Q: What does PET-MAD-S 1.6 (machine-learned potential) give for marcasite-type copper diselenide?
A: The formation energy from the elements is -0.14 eV atom⁻¹.
As measured, CuSe2 (Pnnm) has a formation enthalpy of -43.1 kJ/mol (powder, 298.15 K, calorimetry).